Computed values

monoclinic Cd4S3Se [No. 8]; TM; photon energy at which the absorption coefficient reaches 10 μm⁻¹ 2.702 eV; reflectance at 589 nm 21.10 %; index of refraction at 589 nm 2.664; k (589 nm) 0.284; index of refraction at 193 nm 2.081; k (193 nm) 1.648; vs lab value: CdSe0.25S0.75 (alloy, P63mc): refractive index 2.32 (film, transmission)
triclinic zirconium molybdenum tungsten oxide Zr2Mo3WO16 [No. 1]; HSE06; photon energy at which the absorption coefficient reaches 10 μm⁻¹ 4.771 eV; reflectance at 589 nm 14.42 %; index of refraction at 589 nm 2.224; k (589 nm) 0.000; index of refraction at 193 nm 2.461; k (193 nm) 1.328
triclinic potassium silver titanium sulfide K2Ag2TiS4 [No. 1]; mBEEF; photon energy at which the absorption coefficient reaches 10 μm⁻¹ 2.312 eV; reflectance at 589 nm 21.00 %; index of refraction at 589 nm 2.650; k (589 nm) 0.311; index of refraction at 193 nm 1.817; k (193 nm) 1.056
chalcopyrite copper thiogallate; M06-HF; photon energy at which the absorption coefficient reaches 10 μm⁻¹ 8.334 eV; reflectance at 589 nm 11.08 %; index of refraction at 589 nm 1.998; k (589 nm) 0.000; index of refraction at 193 nm 2.228; k (193 nm) 0.000; vs lab value: refractive index 2.67 (chalcopyrite)
monoclinic cadmium tantalum niobium oxide Cd2TaNbO7 [No. 8]; PBEsol; photon energy at which the absorption coefficient reaches 10 μm⁻¹ 3.688 eV; reflectance at 589 nm 14.00 %; index of refraction at 589 nm 2.195; k (589 nm) 0.000; index of refraction at 193 nm 2.264; k (193 nm) 0.928
orthorhombic intermetallic FeRu3Al12 [No. 38]; B1WC; photon energy at which the absorption coefficient reaches 10 μm⁻¹ 1.626 eV; reflectance at 589 nm 44.37 %; index of refraction at 589 nm 4.655; k (589 nm) 1.220; index of refraction at 193 nm 1.680; k (193 nm) 2.826
monoclinic Zn2SnSeS3 [No. 8]; r2SCAN; photon energy at which the absorption coefficient reaches 10 μm⁻¹ 2.783 eV; reflectance at 589 nm 22.12 %; index of refraction at 589 nm 2.765; k (589 nm) 0.162; index of refraction at 193 nm 2.291; k (193 nm) 1.690
ZnCd4Se2S3 [C2]; r2SCAN; photon energy at which the absorption coefficient reaches 10 μm⁻¹ 3.059 eV; reflectance at 589 nm 20.24 %; index of refraction at 589 nm 2.613; k (589 nm) 0.224; index of refraction at 193 nm 2.100; k (193 nm) 1.835
rhombohedral zinc cadmium tin oxide ZnCdSn2O6 [No. 155]; DD-r2SCANH; photon energy at which the absorption coefficient reaches 10 μm⁻¹ 4.559 eV; reflectance at 589 nm 10.29 %; index of refraction at 589 nm 1.945; k (589 nm) 0.000; index of refraction at 193 nm 2.111; k (193 nm) 0.351
orthorhombic cesium potassium sulfide CsKS [No. 62]; WC; photon energy at which the absorption coefficient reaches 10 μm⁻¹ 3.424 eV; reflectance at 589 nm 14.33 %; index of refraction at 589 nm 2.218; k (589 nm) 0.000; index of refraction at 193 nm 1.285; k (193 nm) 1.141
beta-osmium tetraphosphide [No. 2]; PBEsol; photon energy at which the absorption coefficient reaches 10 μm⁻¹ 1.878 eV; reflectance at 589 nm 45.45 %; index of refraction at 589 nm 5.023; k (589 nm) 0.748; index of refraction at 193 nm 1.969; k (193 nm) 3.159
Sc2InF7 [Cmmm]; N12; photon energy at which the absorption coefficient reaches 10 μm⁻¹ 4.602 eV; reflectance at 589 nm 7.885 %; index of refraction at 589 nm 1.781; k (589 nm) 0.000; index of refraction at 193 nm 1.664; k (193 nm) 0.505
monoclinic cesium rubidium lithium antimonide CsRbLiSb [No. 11]; PBEsol; photon energy at which the absorption coefficient reaches 10 μm⁻¹ 1.728 eV; reflectance at 589 nm 39.45 %; index of refraction at 589 nm 3.735; k (589 nm) 1.502; index of refraction at 193 nm 0.999; k (193 nm) 0.879
Cd2Hg2MgZn5Se10 [Pm]; PBEsol; photon energy at which the absorption coefficient reaches 10 μm⁻¹ 2.245 eV; reflectance at 589 nm 26.95 %; index of refraction at 589 nm 3.101; index of refraction at 193 nm 2.040; k (193 nm) 1.788
monoclinic Mg8Sn2Se5STe4 [No. 6]; HSE06; photon energy at which the absorption coefficient reaches 10 μm⁻¹ 2.318 eV; reflectance at 589 nm 33.41 %; index of refraction at 589 nm 3.735; k (589 nm) 0.114; index of refraction at 193 nm 2.030; k (193 nm) 2.158
tetragonal cesium silver copper bromide Cs2AgCuBr6 [No. 139]; HSE06 (remark: doubtful); photon energy at which the absorption coefficient reaches 10 μm⁻¹ 0.470 eV; reflectance at 589 nm 28.01 %; index of refraction at 589 nm 1.037; k (589 nm) 1.270; index of refraction at 193 nm 2.069; k (193 nm) 0.401
cubic Li4HfTi3Rh4Pb4 [No. 215]; ωB97X; photon energy at which the absorption coefficient reaches 10 μm⁻¹ 5.671 eV; reflectance at 589 nm 27.09 %; index of refraction at 589 nm 3.171; k (589 nm) 0.000; index of refraction at 193 nm 4.723; k (193 nm) 3.201
triclinic Cu2CdGeS2Te2 [No. 1]; HSE06; photon energy at which the absorption coefficient reaches 10 μm⁻¹ 1.953 eV; reflectance at 589 nm 33.66 %; index of refraction at 589 nm 3.628; k (589 nm) 0.675; index of refraction at 193 nm 2.087; k (193 nm) 1.907
orthorhombic Zn8SeTe7 [No. 25]; M08-SO; photon energy at which the absorption coefficient reaches 10 μm⁻¹ 4.434 eV; reflectance at 589 nm 18.77 %; index of refraction at 589 nm 2.529; index of refraction at 193 nm 3.691
monoclinic CoRhAs2S2 [No. 4]; PBEsol; photon energy at which the absorption coefficient reaches 10 μm⁻¹ 1.371 eV; reflectance at 589 nm 53.05 %; index of refraction at 589 nm 5.170; k (589 nm) 2.445; index of refraction at 193 nm 1.233; k (193 nm) 1.967
trigonal lithium rhodium selenide LiRhSe2 [No. 164], neutral Ar at an interstitial site (Ar_i), cell size N_atoms = 36; PBEsol; photon energy at which the absorption coefficient reaches 10 μm⁻¹ 0.825 eV; reflectance at 589 nm 44.96 %; k (589 nm) 2.262; index of refraction at 193 nm 1.917
Mg2SbAsSe6 [R3]; SCAN+rVV10; photon energy at which the absorption coefficient reaches 10 μm⁻¹ 1.955 eV; reflectance at 589 nm 33.34 %; index of refraction at 589 nm 3.584; k (589 nm) 0.703; index of refraction at 193 nm 2.216; k (193 nm) 1.835
pyrochlore scandium pyrosilicate; r2SCAN; photon energy at which the absorption coefficient reaches 10 μm⁻¹ 5.234 eV; reflectance at 589 nm 11.89 %; index of refraction at 589 nm 2.053; k (589 nm) 0.000; index of refraction at 193 nm 2.374; vs lab value: Sc2Si2O7 (thortveitite, C2/m): refractive index 1.756 (single crystal, at 589 nm, least principal value)
orthorhombic barium aluminum oxide BaAl4O7 [No. 31], substitutional Ga impurity at the Al site (GaAl) (site 2 of 2), dopant: Ga, 6.25%; PBEsol; photon energy at which the absorption coefficient reaches 10 μm⁻¹ 5.499 eV; reflectance at 589 nm 7.983 %; index of refraction at 589 nm 1.788; k (589 nm) 0.000; index of refraction at 193 nm 2.209; k (193 nm) 0.382